formula	symmetry	case	method	remark	result	experiment
HfNbO₆Pb₂	Fm-3m	-	SevenNet-0 (machine-learned potential)	-	formation energy from the elements -2.25 eV/atom	-
S₂Sn	P6₃/mmc	-	HSE06+D3(BJ)	-	calculated lowest direct band-gap energy E_dir 1.150 eV	S2Sn (P-3m1): smallest direct gap = 2.88 eV (optical measurement)
ScIr2Cd	Fm-3m	-	DFT-r2SCAN	-	density of states within about 0.2 eV of the Fermi energy 0.459 states/eV per atom; mean carrier speed at the Fermi energy 6.965 10⁵ m/s	-
BiIn₂S	R-3m	-	DFT-r2SCAN	-	bulk modulus 54 GPa	-
Ag2BrI	P4/mmm	-	DFT-PBEsol	-	atomic volume 25.0 A^3/atom	-
CaS₂Sn	P4/nmm	started as P21/m	vdW-DF-cx	-	atomic volume 23.9 A^3/atom	-
FeGaNi₂	P4/mmm	-	mTASK	-	density of states within about 0.2 eV of the Fermi energy 0.367 states/eV per atom; mean carrier speed at the Fermi energy 5.112 10⁵ m/s; spin polarisation near the Fermi level -8.67 %; maximum local spin moment 3.043 Bohr magnetons	-
CuZr₂	I4/mmm	-	WC	-	density of states within about 0.2 eV of the Fermi energy 0.632 states/eV per atom; mean carrier speed at the Fermi energy 3.911 10⁵ m/s	-
magnetite (Fe₃O₄)	Fd-3m	+4.5% shear strain between [110] and [001]	DFT-r2SCAN	doubtful: the cells may differ in a second way, such as a distortion that only some of them made, so their differences needn't come from the stated change	mean nearest-neighbour (NN) spacing 1.923 angstrom; minimum distance from O to its nearest neighbors 1.874 angstrom; largest O–ligand distance in the first coordination shell 2.059 angstrom	-
BaSn	P4/mmm	-	DFT-PBEsol	-	atomic volume 34.5 A^3/atom	BaSn (Cmcm): volume = 38.53 Å³/atom (diffraction)
C26H10N4	P-1	at 4 GPa	r²SCAN50	doubtful: the k-mesh, or the interpolation on it, may be too coarse	calculated lowest direct band-gap energy E_dir 2.412 eV	-
Zr3TaPt4Pd8	I4/mmm	-	PET-OMat-S (machine-learned potential)	without LO-TO splitting	highest-frequency Γ mode without LO–TO splitting 195 1/cm	-